Compound, Space group, Case, measured, Theory, Remark, Result
SnSi₂O₆ (1 0 0) surface, "C2/c, No. 15", -, -, r2SCAN meta-GGA, -, surface energy per unit area 1.05 J/m^2
Ca16Al24Cr3NbO64, I-4, -, -, r2SCAN meta-GGA, -, theoretical bandgap energy 0.00 eV
Y₃IrO₆, "R-3, No. 148", N substituting for O (N_O), -, "r2SCAN, against HSE06's band edges", -, position of the defect's donor level below E_CBM 2.81 eV; energy separation between the deepest defect level and the nearest band edge 1.57 eV; acceptor transition level of the dopant relative to the valence-band maximum 1.57 eV
NASICON-type silver titanium phosphate, -, -, -, HSE06 hybrid DFT, -, theoretical bandgap energy 3.72 eV
BaSrInSbO₆, "F-43m, No. 216", -, -, "r2SCAN, averaged at 300 K, over all directions", -, ⟨mh*⟩ 2.02 m₀
Cu₂ZnSiSe₂S₂, "C2, No. 5", -, -, r2SCAN+rVV10, -, incompressibility 82 GPa
SrCu₁₁, "I4₁/amd, No. 141", -, -, r2SCAN meta-GGA, -, net magnetization 0.00 μB/atom
HfTiCu, "P4/nmm, No. 129", -, -, r2SCAN meta-GGA, -, ΔEf -0.12 eV per atom
Cu₂TaPdTe₄, "P-42m, No. 111", -, -, r2SCAN+rVV10, -, incompressibility 35 GPa
Ba₃Al₂Si₂ (0 0 1) surface, "Immm, No. 71", -, -, r2SCAN meta-GGA, -, work function Φ 1.65 eV
Sc4ZrN5, Immm, (105) surface, -, r2SCAN meta-GGA, -, work function Φ 2.41 eV
La₂Pd₄Cu₃, "C2/m, No. 12", -, -, r2SCAN meta-GGA, -, net magnetization 0.00 μB/atom
La₂Mn₆Rh₇WO₂₄, "P-1, No. 2", -, -, HSE06 hybrid DFT, -, "maximum atomic magnetic moment μ_max 4.06 μ_B; Js 0.19 T; lowest energy among non-FM spin configurations, referenced to FM -4 meV per magnetic atom"
ZnRhB₄C₁₆N₁₆, "C2/m, No. 12", -, -, r2SCAN+rVV10, the magnetic order is undecided, "maximum atomic magnetic moment μ_max 0.65 μ_B; Js 0.02 T; lowest energy among non-FM spin configurations, referenced to FM 0.0 meV per magnetic atom"
GaSiO₃ (10-11) surface, "P-31m, No. 162", -, -, r2SCAN meta-GGA, -, ionization potential 7.20 eV
Sn₄As₃ (0001) surface, "R-3m, No. 166", -, -, RPBE, -, energy of hydrogen adsorption with the revised Perdew–Burke–Ernzerhof (RPBE) functional 0.26 eV; OH adsorption energy (RPBE) 0.17 eV; E_ads(H) − E_ads(OH) (RPBE) 0.09 eV
Sr2CoTeO6, P21/c, -, "ordered moment = 2.25 μB (for Co, 4 K, neutron powder diffraction)", r2SCAN meta-GGA, -, "maximum atomic magnetic moment μ_max 2.54 μ_B; Js 0.00 T; lowest energy among non-FM spin configurations, referenced to FM -26 meV per magnetic atom"
Zr₃Zn₃N, "Fd-3m, No. 227", F in an interstitial position (Fᵢ), -, r2SCAN meta-GGA, -, binding energy for single-F insertion 3.71 eV; relaxation volume of one F interstitial 1.0 Å3; F-induced change in net cell magnetic moment (one atom added) 0.00 μ_B
AgAu5, C2/m, -, -, r2SCAN meta-GGA, -, net magnetization 0.00 μB/atom
CuMgO₂, "C2/m, No. 12", -, -, r2SCAN+rVV10, -, shear modulus 83 GPa; elastic modulus (E) 212 GPa
Cu₂MgSiS₄, "Pmn2₁, No. 31", -, -, "HSE06 with spin-orbit coupling where it matters, averaged at 300 K, over all directions", -, avg. mh* at the HSE06 level 1.11 m₀
hafnium diselenide, "P-3m1, No. 164", -, "electronic permittivity = 8.05 (in the basal plane, infrared reflectivity)", r2SCAN meta-GGA, -, ion-clamped dielectric constant (r²SCAN) 10.64
YAlSe₃, "P2₁/c, No. 14", -, -, r2SCAN+rVV10, -, net magnetization 0.00 μB/atom
Y2Mn2O7, Fd-3m, (211) surface, -, "band alignment (HSE06, as a correction to r2SCAN)", a learned potential puts a cut that couldn't be used 0.44 J/m² lower, HSE06 CBO vs. InP 0.23 eV; valence-band discontinuity ΔEv seen by holes from InP (HSE06 hybrid functional) 1.12 eV; limiting energy barrier from InP at the lowest-energy facet with the HSE06 hybrid functional 0.23 eV
MgHg₂Se₂S, "Cmc2₁, No. 36", -, -, r2SCAN+rVV10, -, atomic volume 26.7 A^3/atom
rutile SnO2, P42/mnm, -, -, r2SCANh, -, net magnetization 0.00 μB/atom
Mg₈ScIr₇F₄₈, "R-3, No. 148", -, -, r2SCAN meta-GGA, -, shear modulus 27 GPa; elastic modulus (E) 62 GPa
Ti3InN, Pm-3m, (100) surface, -, r2SCAN meta-GGA, -, surface energy per unit area 1.77 J/m^2
Ni₇PtSi₈, "P-1, No. 2", -, -, r2SCAN meta-GGA, -, shear modulus 88 GPa; elastic modulus (E) 227 GPa
CdIn2Se2S2, F-43m, -, -, r2SCAN meta-GGA, -, net magnetization 0.00 μB/atom
ordered Cd₀.₂₅Zn₀.₇₅O, "P3m1, No. 156", -, -, r2SCAN meta-GGA, -, ion-clamped dielectric constant (r²SCAN) 5.27
Fe3C-type Pt₃Si (0 1 0) surface, -, slab: large, -, r2SCAN meta-GGA, -, E_ads of CO (r2SCAN) -1.877 eV